Calculated properties

Li3CuO3 [P42/mnm], -3% biaxial strain in the (001) plane by B3LYP -> computed minimum vertical band gap 3.169 eV
fluorite-type PtGa₂ [Fm3̄m, #225] by DFT (PBE) (remark: without LO-TO splitting) -> ω_max(Γ) 163 cm⁻¹
Al₂SbAs [P4̄m2, #115], at 4 GPa by AM05 -> computed energy gap 0.75 eV
InAlN₂ [P3m1, #156], +1.5% uniaxial strain along [0001], other dimensions held by r2SCAN meta-GGA -> computed energy gap 1.24 eV; vs experiment: Al0.5In0.5N (alloy, wurtzite, P63mc): optical gap = 2.56 eV (film, sputtered on sapphire, degenerate n-type 10^20-10^21 cm-3, Burstein-Moss shifted)
Ge₄P₂BrI [Cm, #8] by RPBE (remark: doubtful) -> density of states within about 0.2 eV of the Fermi energy 0.035 states/eV per atom
MnCo [Pm3̄m, #221], -1.5% biaxial strain in the (111) plane by MEAM (force field) -> strain-induced change in total energy 5.354 meV atom⁻¹, average in-plane stress (tensile positive) -5.094 GPa
Li₃Zr₂Ir₃B [R3m, #160], -2.25% uniaxial strain along [0001] by DFT (PBEsol) -> average strain perpendicular to the loading direction 0.621 %
W₂Mo₂S₅Se₃ [P3m1, #156], +2.4% biaxial strain in the (0001) plane by GFN1-xTB (tight binding) (remark: doubtful: it relaxed to a cell whose proportions differ from the given one's by over 8%) -> average volume per atom 18.7 Å³ per atom
rock salt CsBr [Fm3̄m, #225] by DFT (PBEsol) (remark: without LO-TO splitting) -> ω_max(Γ) 72 cm⁻¹; vs experiment: CsBr (Pm-3m): highest zone-centre phonon = 76.39 cm⁻¹ (measured phonon dispersion)
Cs₂Co₃ZrF₁₂ [R3̄m, #166] by PBE+U -> total magnetic moment per atom 0.17 Bohr magnetons per atom
HfSiO4 [R-3m] by SevenNet-l3i5 (machine-learned potential) -> average volume per atom 23.3 Å³ per atom; vs experiment: HfSiO4 (I41/amd): volume = 10.73 Å³/atom (diffraction)
SrZn₂PAs [P3m1, #156] by DFT (PBEsol) -> conduction-band effective mass 0.16 m_e
Pt₃Sn [Pm3̄m, #221], on the lattice of Ti3Sn by MS2 -> density of states within about 0.2 eV of the Fermi energy 0.320 states/eV per atom, average v_F 2.880 10⁵ m/s
Pt₂Si [P6₃/mmc, #194] by DFT-LDA -> density of states within about 0.2 eV of the Fermi energy 0.412 states/eV per atom
wurtzite BN, -2.4% uniaxial strain along [1-100] by DFT (PBE) -> static relative permittivity 6.8; vs experiment: unstrained BN (phase not stated): static permittivity = 7.1
rhombohedral BaTiO₃ [R3m, #160], -3% biaxial strain in the (0001) plane by DFT (PBE) -> strain-induced change in total energy 24.19 meV atom⁻¹, average in-plane stress (tensile positive) -9.952 GPa